Computed values

formula  space group  system  method  remark  calculated smallest direct gap [eV]  measured
Ge$_2$SSe  P2$_1$/m, no. 11  2D form, 4 layers  GLLB-SC  -  1.928  bulk Ge2SSe (alloy, Pnma): smallest direct gap 1.38 eV (polarised absorption and photoreflectance)
HfZrSe$_4$  C2/m, no. 12  2D form, 2 layers  HSE06  -  0.985  -
GaAl$_2$N$_3$(11$\bar{2}$0)  P3m1, no. 156  7.8 Å film  GGA-PBEsol  -  2.052  GaAl2N3 (alloy, P63mc): band gap 4.87 eV (film, optical transmittance and reflectance)
gray tin (Sn)  -  (110) slab, 9.5 Å film, hydrogen-capped  r²SCAN  -  0.783  bulk Sn (Fd-3m): band gap 0 eV (at an unstated temperature)
SnSi$_2$Ge$_3$(010)  Imm2, no. 44  12.1 Å film, hydrogen-capped  LDA  -  0.626  -
BP  P63/mmc  sheet, 1 layer  HSE06  -  1.363  BP (F-43m): smallest direct gap 4.25 eV (film, photo- and electroreflectance)
Na3As-type Na$_3$Sb(0001)  -  14.2 Å film  revPBE  -  0.645  Na3Sb (hexagonal, P63/mmc): band gap 1.1 eV (n-type photocathode)
Zn$_3$SeTe$_2$(11$\bar{2}$0)  P3m1, no. 156  6.3 Å film  RPBE  -  2.011  -
rock-salt InN  Fm-3m  -  GGA-PBEsol  doubtful: the gap is so narrow that the bands may be crossed or inverted  0.840  InN (P63mc): band gap 0.7 eV (photoluminescence)
Ga$_5$P$_2$As$_2$Sb(100)  Imm2, no. 44  4.0 Å film  GGA-PBEsol  -  0.817  -
TeSeO$_6$  C2, no. 5  2D form, 1 layer  HSE06@PBE  -  4.669  -
epsilon-InSe  -  2D form, 1 layer  PBE+D3(BJ)  -  1.750  InSe (P-6m2): optical gap 1.9 eV (film, 2 layers, 300 K, photoluminescence)